Calculated properties

Task: estimate the PBEsol result for AlIn$_{2}$N$_{3}$ (Cmc2$_{1}$, orthorhombic).
Answer: atomic volume 14 Å^3/atom

Q: What does non-SCC DFTB (tight binding) give for SiO$_{2}$ (P6$_{2}$22, hexagonal) (+0.5% uniaxial strain along [1-100])?
A: The atomic volume is 13 Å^3/atom.
In experiments on unstrained SiO2 (P6222), the volume is 13.23 Å³/atom (diffraction).

Q: What does vdW-DF-C09 give for KLi2AuO2 (Ama2)?
A: The atomic volume is 15 Å^3/atom.

Task: estimate the r2SCAN result for Ga$_{3}$Y (Pm$\bar{3}$m, cubic).
Answer: atomic volume 19 Å^3/atom

Q: What does LDA give for w-BN (P6$_{3}$mc, hexagonal) (+3% uniaxial strain along [0001])?
A: The atomic volume is 6 Å^3/atom.
Measurements on unstrained BN (F-43m) find a volume of 5.91 Å³/atom (diffraction).

Q: What does PET-OMAD-S (machine-learned potential) give for hexagonal TiBaO$_{3}$ (P6$_{3}$/mmc, hexagonal)?
A: The atomic volume is 13 Å^3/atom.
In experiments on TiBaO3 (P63/mmc), the volume is 13.21 Å³/atom (296 K, diffraction).

Q: What does LDA give for zinc-blende HgTe?
A: The atomic volume is 33 Å^3/atom.
Measurements on it find a volume of 33.50 Å³/atom (diffraction).

Task: estimate the PET-MAD-S 1.6+D3(BJ) (machine-learned potential) result for trigonal Se (P3221) (at 3 GPa).
Answer: atomic volume 24 Å^3/atom
In experiments on Se (P3121) at ambient pressure, the volume is 27.26 Å³/atom (diffraction).

Q: What does LDA give for CuAl (P$\bar{6}$m2, hexagonal) (+2.4% biaxial strain in the (0001) plane)?
A: The atomic volume is 13 Å^3/atom.
When unstrained CuAl (C2/m) is measured, the volume is 14.03 Å³/atom (diffraction).

Task: estimate the PET-MAD-S 1.6 (machine-learned potential) result for NbTaP$_{2}$ (Cm, monoclinic).
Answer: atomic volume 16 Å^3/atom

Q: What does PBEsol give for AlInP$_{2}$ (P3m1, trigonal) (+2% biaxial strain in the (11-20) plane)?
A: The atomic volume is 23 Å^3/atom.

Q: What does PBE+D3(BJ) give for In$_{2}$SeS (P$\bar{6}$m2, hexagonal) (+2% biaxial strain in the (0001) plane)?
A: The atomic volume is 28 Å^3/atom.

Task: estimate the PET-MAD-S 1.6+D3(BJ) (machine-learned potential) result for Mg$_{2}$C (Fm$\bar{3}$m, cubic) (-3.6% uniaxial strain along [001]).
Answer: atomic volume 13 Å^3/atom

Q: What does GFN1-xTB (tight binding) give for GeSi$_{11}$ (R3, rhombohedral)?
A: The atomic volume is 22 Å^3/atom.

Task: estimate the SevenNet-l3i5 (machine-learned potential) result for NbTaO$_{4}$ (Cmmm, orthorhombic).
Answer: atomic volume 12 Å^3/atom

Q: What does SCAN give for NbP (P$\bar{6}$m2, hexagonal) (+0.5% biaxial strain in the (0001) plane)?
A: The atomic volume is 16 Å^3/atom.

Q: What does rev-vdW-DF2 give for CuGe$_{2}$SnO$_{5}$ (P3m1, trigonal) (+1.5% uniaxial strain along [1-100])?
A: The atomic volume is 15 Å^3/atom.

Q: What does MACE-MPA-0 (machine-learned potential) give for R-phase FeBiO$_{3}$ (+3.6% biaxial strain in the (0001) plane)?
A: The atomic volume is 14 Å^3/atom.
In experiments on unstrained FeBiO3 (R3c), the volume is 12.48 Å³/atom (diffraction).

Task: estimate the LDA result for Al$_{2}$NiW (Fm$\bar{3}$m, cubic).
Answer: atomic volume 13 Å^3/atom

Q: What does rSCAN give for Pb$_{5}$Sn$_{2}$Si (P3m1, trigonal)?
A: The atomic volume is 37 Å^3/atom.

Q: What does PBEsol give for NiPdCo$_{2}$ (Cmmm, orthorhombic)?
A: The atomic volume is 12 Å^3/atom.

Q: What does PET-MAD-S 1.6 (machine-learned potential) give for SnGe$_{5}$ (I$\bar{4}$m2, tetragonal)?
A: The atomic volume is 25 Å^3/atom.

Q: What does LDA give for SiC (P-6m2)?
A: The atomic volume is 9 Å^3/atom.
As measured, SiC (R3m) has a volume of 10.36 Å³/atom (diffraction).

Task: estimate the PET-OMAD-S (machine-learned potential) result for Sn$_{2}$Ge$_{3}$Si$_{3}$ (P3m1, trigonal).
Answer: atomic volume 24 Å^3/atom

Task: estimate the PBE result for CsAgCl2 (Cmcm).
Answer: atomic volume 32 Å^3/atom
Experimentally, CsAgCl2 (Cmcm) has a volume of 29.84 Å³/atom (diffraction).

Task: estimate the CHGNet 0.3.0 (machine-learned potential) result for FeB (Pnma, orthorhombic) (-3% uniaxial strain along [100]).
Answer: atomic volume 8 Å^3/atom
When unstrained FeB (Pnma) is measured, the volume is 8.23 Å³/atom (300 K, diffraction).

Task: estimate the PBE result for rutile HfO$_{2}$ (+1.2% uniaxial strain along [100]).
Answer: atomic volume 13 Å^3/atom
Experimentally, unstrained HfO2 (P21/c) has a volume of 11.53 Å³/atom (diffraction).

Q: What does SevenNet-l3i5 (machine-learned potential) give for AlPbCuAs$_{2}$ (Pmmm, orthorhombic)?
A: The atomic volume is 26 Å^3/atom.

Q: What does MACE-MPA-0 (machine-learned potential) give for InScO$_{3}$ (R$\bar{3}$, rhombohedral) (+1% biaxial strain in the (0001) plane)?
A: The atomic volume is 14 Å^3/atom.

Task: estimate the PBEsol result for Zn$_{2}$STe (Cm, monoclinic).
Answer: atomic volume 23 Å^3/atom

Task: estimate the r²SCAN+D3(BJ)-ATM result for ReW$_{3}$S$_{8}$ (Pmm2, orthorhombic).
Answer: atomic volume 18 Å^3/atom

Q: What does MACE-MPA-0 (machine-learned potential) give for MgCl$_{2}$ (P4$_{2}$/mnm, tetragonal)?
A: The atomic volume is 22 Å^3/atom.
In the lab, MgCl2 (P-3m1) shows a volume of 22.68 Å³/atom (diffraction).